Computed values

We ran rev-vdW-DF2 on ZnPbS2 (space group P4mm) and found that its mean atomic volume is 22.7 Å³/atom.

We ran rigid-ion Morse (force field) on Zn₃Mg₂O₅ (space group No. 44) (remark: without LO-TO splitting) and found that its ω_max(Γ) is 670 cm^-1.

We ran PET-OMat-S (machine-learned potential) on L12 TiPt3 (space group Pm-3m) and found that its mean atomic volume is 15.3 Å³/atom. As measured, TiPt3 (Pm-3m) has a volume of 14.80 Å³/atom (diffraction).

We ran GGA-PBEsol on HfSc₂MgO₆ (space group No. 44) and found that its hole effective mass (harmonic mean over directions) is 1.349 m_e.